When Li3AlF6 (Pna21) is calculated with r2SCAN+rVV10, the magnetization M is 0.00 μB/atom.
We ran phonons alone in PBEsol, at 300 K on PtZn₂ (P4/mmm) and found that its electronic mean free path ℓ at T = 300 K is 22.4 nm.
As measured, NiBe (Pm-3m) has a density of 6.252 g/cm³ (X-ray density). When CsCl-type nickel beryllide is calculated with r2SCAN meta-GGA, the ρ is 6.48 g/cm^3, the ΔE vs. competing phases is -81 meV/atom, the cohesive energy is 4.69 eV/atom and the DOS at the Fermi level is 0.53 per eV per atom.
We ran phonons alone in PBEsol, at 300 K on BaCoRuAs₂ (I4̄m2) and found that its electronic mean free path ℓ at T = 300 K is 5.4 nm.
We ran RPBE against the same mixture on ScTiPt2 (Fm-3m) (compare: mixture) and found that its energy above the competing-phase mixture (RPBE) is 110 meV/atom.
When Cs2Ba2SnTe (Pmc21) (no spin) is calculated with r2SCAN meta-GGA, the E_f is -0.93 eV/atom.
We ran r2SCAN meta-GGA on BaPdH2 (P42/mmc) and found that its ρ is 6.60 g/cm^3, its ΔE vs. competing phases is 73 meV/atom, its cohesive energy is 3.23 eV/atom and its DOS at the Fermi level is 0.47 per eV per atom.
We ran HSE06 hybrid DFT on rock salt scandium arsenide (Fm3̄m) and found that its ρ is 4.87 g/cm^3 and its ΔE vs. competing phases is -411 meV/atom.
When Ca2Pd (Pnma) is calculated with r2SCAN, from the optical spectrum, the intraband plasma frequency is 3.09 eV.
When AgI (P6mm) is measured, the volume is 34.45 Å³/atom (diffraction). We ran r2SCAN+D4 on AgI (P-3m1) and found that its average volume per atom is 32.5 Å3/atom.
We ran DFT (PBEsol) on Zr₂CSe MAX phase (P6₃/mmc) and found that its ρ(300 K) for 8 nm × 8 nm wire is 42.7 μΩ-cm.
We ran r2SCAN meta-GGA on Sc₂WO₆ (P321) and found that its static k value is 27.9.